Computed values

With r2SCAN meta-GGA, we obtain for Hf$_{2}$Hg (space group P6$_{3}$/mmc, hexagonal) an E$_{form}$ of -0.09 eV atom⁻¹. With r2SCAN+rVV10, we obtain for Ba$_{4}$Ti$_{2}$O$_{7}$(O$_{2}$) (space group Pmma, orthorhombic) a magnetic moment of 0.00 μB per atom. With r2SCAN meta-GGA, we obtain for Hf$_{2}$ZnGeSb$_{2}$ (space group P$\bar{4}$m2, tetragonal) a modulus of rigidity (G) of 44 GPa and an E-modulus of 115 GPa. With r2SCAN meta-GGA, we obtain for La2Pt5B2 (space group P4/mmm) an E$_{form}$ of -0.79 eV atom⁻¹. With r2SCAN meta-GGA, we obtain for Ba$_{2}$LaZr$_{3}$AsO$_{8}$ (space group Pmma, orthorhombic) a calculated direct gap E$_{g}$^dir of 1.31 eV. With r2SCAN meta-GGA, we obtain for Be$_{2}$SnGeP$_{4}$ (space group I$\bar{4}$, tetragonal) an E$_{form}$ of -0.30 eV atom⁻¹. With r2SCAN meta-GGA, we obtain for Rb$_{2}$BaAu$_{4}$(100) (space group I$\bar{4}$2d, tetragonal) (remark: perhaps lowered by a distortion) a γ$_{surf}$ of 0.31 J/m2. Calculations on ZnCl$_{2}$ (zinc dichloride) (space group P4$_{2}$/mnm, tetragonal) with r2SCAN+rVV10 yield a mean atomic volume of 20.6 Å³/atom. In the lab, ZnCl2 (P21/c) shows a volume of 25.10 Å³/atom (diffraction). With r2SCAN meta-GGA, we obtain for Ta$_{2}$Nb$_{2}$WRe$_{3}$(211) (space group Pn$\bar{3}$m, cubic) a γ$_{surf}$ of 3.47 J/m2. Calculations on Mn3Os4Si (space group Im-3m) with r2SCAN meta-GGA yield an E$_{form}$ of -0.21 eV atom⁻¹. Calculations on Y3CuSiSe7 (space group P63) with HSE06 hybrid DFT yield a calculated E$_{gap}$ of 2.39 eV. Calculations on Al$_{2}$Si$_{2}$O$_{7}$ (space group P$\bar{1}$, triclinic) with r2SCAN meta-GGA yield an E$_{form}$ of -3.03 eV atom⁻¹. Experimentally, Al2Si2O7 (metakaolinite) has a formation enthalpy of -792.7 kcal/mol (298 K). Calculations on Cd$_{2}$Al$_{6}$Te$_{11}$ (space group P1, triclinic) with HSE06 hybrid DFT yield a calculated E$_{gap}$ of 2.41 eV. Calculations on MgZrNi$_{3}$ZnSb$_{3}$ (space group Cm, monoclinic) (compare: mixture) with DFT-LDA yield a V$_{0}$ (LDA) of 17.45 Å³/atom and an E$_{form}$ calculated within the LDA of -0.503 eV atom⁻¹. With r2SCAN meta-GGA, we obtain for BaGa(BO$_{3}$)F$_{2}$ (space group P6$_{3}$/m, hexagonal) a magnetic moment of 0.00 μB per atom. Calculations on Al$_{7}$O$_{9}$ (space group C2/m, monoclinic) with r2SCAN meta-GGA yield a weighted surface energy of the Wulff shape of 0.32 J/m2, a percentage of total facet area from the dominant form in the equilibrium morphology of 85 % and a particle elongation (Gibbs–Wulff construction) of 1.1.